Calculated properties

## cubic lithium antimonide (space group Fm-3m, no. 225), (001) biaxial strain, ε = +1%
GGA-PBEsol results
average volume per atom: 17.2 Å³ per atom
experimental value: unstrained Li3Sb (Fm-3m): volume = 17.75 Å³/atom (diffraction)

## monoclinic ScClIBr (space group C2, no. 5)
r2SCAN+D3(BJ) results
remark: doubtful
conduction-band effective mass: 1.70 m_0

## Cu2In (space group C2/c), -1.2% biaxial strain in the (010) plane
CHGNet 0.3.0 (machine-learned potential) results
remark: without LO-TO splitting
highest phonon wavenumber at q = 0 (without LO–TO splitting): 167 cm^-1

## BaAg2S2 (space group I4/mmm)
r2SCAN meta-GGA results
remark: without LO-TO splitting
highest phonon wavenumber at q = 0 (without LO–TO splitting): 267 cm^-1

## NbTi2Ru3 (space group P4/mmm)
PET-OMAD-S (machine-learned potential) results
elastic constant C44: 84.68 GPa
Poisson's ratio νH in the Hill approximation: 0.324
longitudinal wave velocity of the polycrystalline aggregate: 5.962 km/s
speed of sound (shear waves, polycrystal): 3.043 km/s
Debye temperature ΘD from the average sound velocity: 415.8 K

## rhombohedral CsAlSbH (space group R3m, no. 160), fixed RbAlSbH cell
r2SCAN+D3(BJ) results
theoretical direct band gap: 2.420 eV

## triclinic ZrTiV2O8 (space group P1, no. 1)
PBEsol+DMFT results
largest screened d-shell local moment in the paramagnetic phase: 0.987 μ_B
max. instantaneous d moment: 1.555 μ_B

## rhombohedral CoMn (space group R-3m, no. 166)
r2SCAN meta-GGA results
remark: without LO-TO splitting
highest phonon wavenumber at q = 0 (without LO–TO splitting): 281 cm^-1

## trigonal In2AlNAs2 (space group P3m1, no. 156)
GGA-PBEsol results
Debye temperature ΘD from the average sound velocity: 282.4 K

## Sr2Ge (space group Fm-3m), -0.5% uniaxial strain along [111]
DFT-LDA results
elastic strain energy: 0.150 meV/atom
uniaxial stress (tension positive): -0.186 GPa

## Al2SbAs (space group P-4m2), 2 + 2 superlattice
HSE06 hybrid DFT results
theoretical band gap: 1.77 eV

## rhombohedral Mg2Zn3SSe4 (space group R3m, no. 160)
GGA-PBEsol results
elastic constant C13: 37.17 GPa
elastic constant C33: 107.5 GPa
elastic constant C44: 15.86 GPa
Poisson's ratio νH in the Hill approximation: 0.338
longitudinal wave velocity of the polycrystalline aggregate: 4.516 km/s
speed of sound (shear waves, polycrystal): 2.235 km/s

## triclinic K4CuP2S8 (space group P-1, no. 2)
r2SCAN meta-GGA results
E_form: -0.97 eV atom⁻¹

## monoclinic RbCN
PET-OMat-S (machine-learned potential) results
E_form: -0.35 eV atom⁻¹
experimental value: RbCN (Fm-3m): formation enthalpy = -117 kJ/mol, or -0.404 eV/atom (298.15 K)

## InGa3AlAs2Sb3 (space group Cm), at 4.5 GPa
GGA-PBEsol results
theoretical direct band gap: 0.499 eV

## tetragonal MgHgSn2As4 (space group I-4, no. 82)
HISS+SOC results
average volume per atom: 27.4 Å³ per atom